Rb2SrSn2S4 [C2/m] | r2SCAN | volume: 30.6 Å³ per atom
rhombohedral SnNS3 [No. 148], -3.6% uniaxial strain along [11-20], other dimensions held | r2SCAN+rVV10 | mean NN distance: 1.884 angstrom | d_min(N–first shell): 1.684 angstrom | maximum distance from N to its first-shell neighbors: 1.695 angstrom
TaAlCo3Ni [R3m] | PBEsol | ΔEf: -0.28 eV/atom
trigonal RhFeBaO6 [No. 149] | r2SCAN (remark: doubtful) | volume: 14.2 Å³ per atom
cubic ZnO [No. 216] | r2SCAN | volume: 11.9 Å³ per atom; vs experiment: ZnO (P63mc): volume 11.90 Å³/atom (298 K, diffraction)
orthorhombic AlV3 [No. 63] | HISS+SOC | volume: 13.4 Å³ per atom
monoclinic CuAu3Re [No. 15], -1% biaxial strain in the (100) plane | PBEsol | maximum distance from Cu to its first-shell neighbors: 3.006 angstrom | ε⊥ (normal to the (100) plane): 1.032 %
monoclinic C12H8AuN5O3 [No. 5], +1.5% biaxial strain in the (001) plane | MGGAC | calculated band gap: 1.60 eV
monoclinic C2H6Hg [No. 14], at 2 GPa | r2SCAN+rVV10 | directionally averaged hole effective mass (harmonic mean): 1.526 m_0
monoclinic Cu5NiRu2 [No. 12] | PBEsol | average DOS within approximately ±0.2 eV of the Fermi level: 0.856 states/eV per atom
trigonal Ga5Sb3N7As [No. 156] | r2SCAN+rVV10 | ΔEf: 0.03 eV/atom
orthorhombic Pb2NiBa [No. 63] | PBEsol | average DOS within approximately ±0.2 eV of the Fermi level: 0.684 states/eV per atom
tetragonal AlNa3F6 [No. 139], at 15 GPa | HSE06+BSE | binding energy of the first direct exciton: 1.813 eV | first bright exciton energy EX: 6.652 eV | index of refraction at 589 nm (excitons included): 1.390; vs experiment: AlNa3F6 (P21/c) at ambient pressure: refractive index 1.35 (at 5000 nm)
tetragonal SnZnCu2S4 [No. 121] | HSE03 | calculated band gap: 1.10 eV
cubic VNdO3 [No. 221] | PBEsol+U+SOC | calculated band gap: 0.00 eV
Fe2ZrGe2 [I4/mmm] | PET-OMat-S (machine-learned potential) | softest optical mode frequency at q = 0 (negative if unstable): 123.5 cm^-1
h-W2N3 | optB86b-vdW | average DOS within approximately ±0.2 eV of the Fermi level: 0.402 states/eV per atom
orthorhombic V2WC [No. 63] | PBEsol | volume: 11.1 Å³ per atom
cubic MnCrHf2 [No. 225], -2% uniaxial strain along [111] | r2SCAN+SOC | net magnetization: 0.68 Bohr magnetons per atom
BaSrCuP2 [Cmc21], +1% biaxial strain in the (001) plane | r2SCAN-L | average DOS within approximately ±0.2 eV of the Fermi level: 0.613 states/eV per atom
triclinic CdMg5S2Se4 [No. 1] | revM11 | calculated direct band gap: 8.103 eV
HfTi3Ge4 [Pmmm], +3.38% shear strain between [100] and [010] | PBEsol | calculated band gap: 0.00 eV
orthorhombic Au2V [No. 63], +3.6% biaxial strain in the (010) plane | MACE-MPA-0 (machine-learned potential) (remark: doubtful) | ΔE vs. the undeformed cell: 33.16 meV atom⁻¹ | mean in-plane normal stress in the tension-positive convention: 8.047 GPa
orthorhombic TaSi [No. 65] | optB88-vdW | ΔEf: -0.11 eV/atom